Calculated properties

Q: What does GGA-PBEsol give for Hg2GeS4 in I-42m?
A: The formation energy is -0.3 eV per atom.

Task: estimate the HSE result for tetragonal Al8Cu4U in I4/mmm (remark: doubtful: it includes the strain energy of another functional's geometry).
Answer: formation energy -0.3 eV per atom

Task: estimate the r2SCAN+D3(BJ) result for KHCl2 in R-3m.
Answer: formation energy -1.4 eV per atom

Q: What does revTPSS give for tetragonal MoZr2Mg in P4/mmm?
A: The formation energy is 0.0 eV per atom.

Q: What does rMS-RPBEl give for monoclinic HgLi2SiSe3Te in Cm (remark: doubtful: it includes the strain energy of another functional's geometry)?
A: The formation energy is -0.6 eV per atom.

Q: What does r²SCAN give for GdSbSO2 in Cm (remark: doubtful: it includes the strain energy of another functional's geometry)?
A: The formation energy is -2.0 eV per atom.

When PtAl2 (Fm-3m) is measured, the formation enthalpy is -252 kJ/mol (quoted from the de Boer and Pretorius compilations).
Q: What does RPA@r2SCAN give for fluorite-type platinum dialuminide in Fm-3m?
A: The formation energy is -0.9 eV per atom.

Q: What does GGA-PBEsol give for tetragonal Co2PdFe2Mn in P4mm?
A: The formation energy is 0.0 eV per atom.

Experiment gives Ca2SiO4 (monoclinic, P21/c) a formation enthalpy of -2255.2 kJ/mol (298 K).
Q: What does revTPSS give for Ca2SiO4 in P21/m (remark: doubtful: it includes the strain energy of another functional's geometry)?
A: The formation energy is -3.0 eV per atom.

Task: estimate the r²SCAN result for hexagonal PdHfP in P-62m.
Answer: formation energy -1.0 eV per atom

Q: What does LDA give for tetragonal Fe4RuTi5 in P4/mmm (remark: doubtful: it includes the strain energy of another functional's geometry)?
A: The formation energy is -0.6 eV per atom.

Task: estimate the LDA result for MnIr3Al2 in P4/mmm (remark: not the ground state; doubtful: it includes the strain energy of another functional's geometry).
Answer: formation energy -0.6 eV per atom

Q: What does PET-OMat-S (machine-learned potential) give for triclinic C12H8Br2CuN4 in P-1 (remark: doubtful: it includes the strain energy of another functional's geometry)?
A: The formation energy is 0.0 eV per atom.

Task: estimate the TPSS result for BaSbAs in P21/m (remark: doubtful: it includes the strain energy of another functional's geometry).
Answer: formation energy -0.9 eV per atom

Q: What does GGA-PBEsol give for monoclinic AgNiCo3Nb in Cc?
A: The formation energy is 0.0 eV per atom.

Q: What does BEEF-vdW give for tetragonal Bi2ZnCdLa2O2 in P-4m2?
A: The formation energy is -1.7 eV per atom.